First-principles data

Task: estimate the PET-OMAD-S (machine-learned potential) result for monoclinic Sr2MgAlIn2 (#8) (+1.5% [010] uniaxial strain) (remark: without LO-TO splitting).
Answer: highest phonon wavenumber at q = 0 (without LO–TO splitting) 230 cm^-1

Task: estimate the vdW-DF2 result for fcc iridium (+1.6% (111) biaxial strain, out-of-plane dimension fixed).
Answer: DOS within ~0.2 eV of E_F 1.231 states/eV per atom, average electron speed at the Fermi level 6.293 10⁵ m/s, directionally averaged bare plasma frequency 9.309 eV, free-carrier plasma energy in the ab plane 9.325 eV, intraband plasma frequency ω_p (E ∥ c) 9.278 eV and mean ρ_0 × λ over crystal directions 3.995 10⁻¹⁶ Ω m²
Experiment gives Ir (Fm-3m) a product of resistivity and mean free path of 3.8 10⁻¹⁶ Ω m² (film, 295 K, by Fuchs' model, Fuchs-Sondheimer fit of resistivity against thickness).

Task: estimate the GGA-PBEsol result for cubic CdAgRhH6 (#216).
Answer: mean atomic volume 9 Å³/atom

Task: estimate the DD-r²SCANH result for monoclinic SrPb2Br5Cl (#8) (same cell size and shape as CaPb2Br5Cl).
Answer: calculated smallest direct gap 5.312 eV

Q: What does r2SCAN meta-GGA give for Li2MgSnSe4 (P2/m) (remark: without LO-TO splitting)?
A: The highest phonon wavenumber at q = 0 (without LO–TO splitting) is 308 cm^-1.

Q: What does DFT-LDA give for rock-salt NaBr (Fm-3m) (+2% uniaxial strain along [110], other dimensions held)?
A: The hole effective mass (harmonic mean over directions) is 0.986 m_0, the elastic strain energy is 1.372 meV atom⁻¹ and the σ_uniaxial (tensile > 0) is 0.858 GPa.

Task: estimate the DFT-LDA result for trigonal LaTiTaO6 (#163) (remark: doubtful: it includes the strain energy of another functional's geometry).
Answer: formation energy per atom -3.5 eV/atom

Task: estimate the HISS result for orthorhombic CdZnGe (#63) (remark: doubtful: the cell's symmetry or starting geometry may have kept it from a lower structure).
Answer: mean atomic volume 20 Å³/atom

Q: What does r2SCAN meta-GGA give for wurtzite CdTe (P63mc) (-0.5% uniaxial strain along [0001])?
A: The lowest zone-center optical phonon frequency (negative if imaginary) is 27.97 cm^-1.

Q: What does HISS give for tetragonal MgAlGaSnAs4 (#82) (remark: without LO-TO splitting)?
A: The highest phonon wavenumber at q = 0 (without LO–TO splitting) is 347 cm^-1.

Q: What does MACE-MPA-0 (machine-learned potential) give for rhombohedral LaSc2N (#166)?
A: The C44 is 21.43 GPa and the Poisson's ratio (Hill) is 0.252.

Task: estimate the HISS result for tetragonal ZrNiCuSi2 (#119) (-2.4% [100] uniaxial strain).
Answer: calculated band gap 0.0 eV